LDA+U run on CsRbMnHgF6 in P42/mmc finished: total magnetic moment per atom = 0.50 μB per atom
WC run on bcc Fe in Im-3m finished: total magnetic moment per atom = 2.15 μB per atom; vs measured: saturation moment per atom = 2.219 μB (0 K)
PBE+U run on K3Ni2F7 in I4/mmm finished: total magnetic moment per atom = 0.00 μB per atom
HSE06 run on orthorhombic Ba2FeVO6 in #25, -4.5% biaxial strain in the (100) plane finished: total magnetic moment per atom = 0.43 μB per atom
HSEsol run on tetragonal Sr2NbRuO6 in #87 finished: total magnetic moment per atom = 0.10 μB per atom
PBE run on tetragonal CoNiAl2 in #123, -3.6% biaxial strain in the (110) plane, other dimensions held finished: total magnetic moment per atom = 0.06 μB per atom
PBEsol run on cubic GdB6 in #221 finished: total magnetic moment per atom = 0.97 μB per atom
WC run on hexagonal CrAs in #194 finished: total magnetic moment per atom = 1.23 μB per atom; vs measured: CrAs (zincblende, F-43m): saturation moment per atom = 1.5 μB (film, 300 K, epitaxial on GaAs(001), field in plane, SQUID magnetometry)
r2SCAN run on monoclinic Li3VP2O8 in #12 finished: total magnetic moment per atom = 0.14 μB per atom
PBEsol run on orthorhombic MnPtTe2 in #51, -1% uniaxial strain along [100] finished: total magnetic moment per atom = 0.79 μB per atom
PW91 run on rutile VO2 in P42/mnm, spins ferromagnetic finished: total magnetic moment per atom = 0.33 μB per atom
r2SCAN run on cubic Sr2SnFeO6 in #225 (remark: doubtful) finished: total magnetic moment per atom = 0.40 μB per atom
PBEsol run on monoclinic CaZrMn4Si4 in #12 finished: total magnetic moment per atom = 0.69 μB per atom
r2SCAN run on trigonal LaBCrO5 in #144 finished: total magnetic moment per atom = 0.25 μB per atom
SCAN run on orthorhombic FeCoB2 in #26 finished: total magnetic moment per atom = 0.27 μB per atom
WC run on spinel ZnFe2O4 in Fd-3m, spins ferromagnetic (remark: doubtful) finished: total magnetic moment per atom = 1.06 μB per atom
LDA run on tetragonal MnCoB2 in #119 finished: total magnetic moment per atom = 0.34 μB per atom; vs measured: Co0.5Mn0.5B (alloy, Pnma): saturation moment per atom = 0.4245 μB (VSM)
PBEsol run on rhombohedral MnGeO3 in #161 finished: total magnetic moment per atom = 0.00 μB per atom
LAK run on monoclinic Fe2CoCu in #10, +1.2% biaxial strain in the (001) plane finished: total magnetic moment per atom = 1.90 μB per atom
PBEsol run on Fe9CoPd2 in P4/mmm, +1.5% biaxial strain in the (001) plane, other dimensions held finished: total magnetic moment per atom = 2.23 μB per atom
PBE run on rhombohedral CdMnO2 in #166, -2.4% biaxial strain in the (0001) plane finished: total magnetic moment per atom = 1.24 μB per atom
r2SCAN run on orthorhombic AgNiHfF7 in #63 finished: total magnetic moment per atom = 0.20 μB per atom
PBEsol run on Co7Pd3 in P3m1, +1% uniaxial strain along [1-100] finished: total magnetic moment per atom = 1.32 μB per atom
PBE run on C15 NbCo2 in Fd-3m, -3% biaxial strain in the (001) plane (remark: doubtful) finished: total magnetic moment per atom = 0.00 μB per atom
LDA run on CuMnS2 in R-3m, on the lattice of CuMnSe2 finished: total magnetic moment per atom = 1.00 μB per atom
r2SCAN run on trigonal V3Co2NiSi3 in #156, -0.8% uniaxial strain along [1-100] (remark: doubtful: the run may have ended in a false, metastable or unconverged electronic or spin state) finished: total magnetic moment per atom = 0.11 μB per atom
PBEsol run on cubic BaFeO3, -0.5% biaxial strain in the (001) plane finished: total magnetic moment per atom = 0.70 μB per atom; vs measured: unstrained BaFeO3 (cubic perovskite, Pm-3m): saturation moment per atom = 0.7 μB (powder, in a saturating field, magnetisation)
r2SCAN run on cubic Mn3Ga in #225, +1.5% uniaxial strain along [110] finished: total magnetic moment per atom = 0.00 μB per atom; vs measured: Mn3Ga (cubic D0_3, Fm-3m): saturation moment per atom = 0.133 μB (film, 300 K, on V-buffered MgO, possible atomic disorder)
PBEsol run on trigonal CrMoCN in #156, +1% biaxial strain in the (0001) plane finished: total magnetic moment per atom = 0.18 μB per atom
PBE+D3(BJ) run on MnVS4 in P-6m2 finished: total magnetic moment per atom = 0.25 μB per atom
LDA run on cubic NiMn2S4 in #227 finished: total magnetic moment per atom = 0.65 μB per atom
PBEsol run on tetragonal Al2MnNi in #123 finished: total magnetic moment per atom = 0.53 μB per atom; vs measured: Ni0.5Mn0.5Al (alloy, Pm-3m): saturation moment per atom = 0.385 μB (4 K, vibrating sample magnetometry)